First-principles data

- brownmillerite-type Ca$_2$Al$_2$O$_5$: MS-B86bl mean atomic volume 11.7 Å^3/atom
- AgNCO (P21/m), -3% uniaxial strain along [100]: r2SCAN+D3(BJ) mean atomic volume 14.0 Å^3/atom; vs measured: unstrained AgNCO (P21/m): volume = 14.89 Å³/atom (diffraction)
- Hf$_2$PdSb$_3$ (P$\bar{4}$m2): mBEEF mean atomic volume 21.3 Å^3/atom
- Ta4Nb4MnFe (Cmmm): PET-OMat-S (machine-learned potential) mean atomic volume 16.7 Å^3/atom
- ordered Mg$_{0.5}$Cd$_{0.5}$S$_{0.25}$Te$_{0.75}$ (Cm): r²SCAN mean atomic volume 31.6 Å^3/atom
- YScAlN$_3$ (P3m1), +2% uniaxial strain along [0001]: GGA-PBEsol mean atomic volume 11.4 Å^3/atom
- Ga$_2$AlP$_2$As (Imm2): GFN1-xTB (tight binding) mean atomic volume 22.3 Å^3/atom
- zinc-blende MgTe, +0.8% uniaxial strain along [001]: PET-OMat-S (machine-learned potential) mean atomic volume 34.6 Å^3/atom; vs measured: unstrained MgTe (P63mc): volume = 33.00 Å³/atom (diffraction)